First-principles data

| formula | symmetry | system | functional | remark | result | experiment |
|---|---|---|---|---|---|---|
| L21 Co2TaGa | - | (211) surface | DFT (r2SCAN) | - | work function 4.02 eV | - |
| Cs2Na2B10O17 | C2/c | - | hybrid DFT (HSE06) | - | calculated least direct gap 6.68 eV | - |
| fluorite-type CoSi2 | Fm-3m | - | DFT (r2SCAN) | - | density 5.09 g/cm³; energy above competing phases -82 meV/atom; cohesive energy 5.09 eV/atom; states at Fermi level 0.32 per eV per atom | density = 4.95 g/cm³ (cubic), cohesive energy = 341.1 kcal/mol (latent heat of sublimation) |
| A15 Ti3Pt | - | without spin polarization | DFT (r2SCAN) | - | energy of formation -0.69 eV/atom | - |
| CaHBr | P4/nmm | (001) surface | r²SCAN+rVV10 | - | surface energy 0.15 J/m2 | - |
| LuMnPb2 | Pbam | - | DFT (r2SCAN) | - | energy of formation -0.22 eV/atom | - |
| CaV3O8 | C2/m | - | r²SCAN+U+rVV10 | - | energy of formation -2.60 eV/atom | - |
| GaAlN2 | P3m1 | - | GW (G₀W₀@HSE06) | - | calculated band gap 5.01 eV | - |
| CoC5H5O4NS·3H2O | P2_1 | - | hybrid DFT (HSE06) | - | calculated least direct gap 4.79 eV | - |
| Bi2(SeO4)(TeO3)2 | C2/c | - | DFT (r2SCAN) | - | energy of formation -1.12 eV/atom | - |
| PbZrO4 | P2_12_12 | - | r²SCANh | - | calculated least direct gap 2.79 eV; density 7.88 g/cm³; energy above competing phases 35 meV/atom | - |
| erlichmanite (OsS2) | - | - | DFT (r2SCAN) | - | net moment 0.00 μB/atom | - |
| Ba3S4I2 | C2/c | - | r²SCAN+rVV10 | - | net moment 0.00 μB/atom | - |
| YAg3P2S8 | C2/c | - | hybrid DFT (HSE06) | - | volume 22.7 Å³/atom | - |
| PbMg2Cl6 | P-31m | - | AFQMC on cohesion (with the RPA's size correction) | - | cohesive energy by AFQMC 3.552 eV per atom; share of the cohesive energy that comes from correlation 29 % | - |
| rhombohedral Sm2Fe17N3 | - | - | DFT (r2SCAN) | - | energy of formation -0.26 eV/atom | - |
| Sr2PbO4 | Pbam | - | r²SCAN+rVV10 | - | energy of formation -2.33 eV/atom | formation enthalpy = -1565 kJ/mol (powder, 298.15 K, isoperibol solution calorimetry in 6M HCl) |
| Tl2B2Se7 | C2/c | - | G0W0 with the Wannier-Mott model (from r²SCAN) | with the binding by the Wannier-Mott model | energy of the lowest direct exciton by G0W0 and the Bethe-Salpeter equation 2.44 eV | - |
| Ca2NiC2 | C2/c | - | DFT (r2SCAN) | - | shear modulus 24 GPa; Young's modulus 64 GPa | - |
| Sc4CoNi2 | R-3m | - | DFT (r2SCAN) | - | volume 17.4 Å³/atom | - |
| α-V3S | - | - | DFT (r2SCAN) | - | shear modulus 104 GPa; Young's modulus 268 GPa | - |
| Mg4ZnSe5 | R3m | (11-20) surface | r²SCAN+rVV10 | - | surface energy 0.60 J/m2 | - |
| Ba4Cd | I4/mmm | - | DFT (r2SCAN) | - | energy of formation -0.16 eV/atom | - |
| MgHgSeS | R3m | - | the RPA on the volume (on r²SCAN's orbitals) | - | volume by the RPA 25.60 Å³ per atom | - |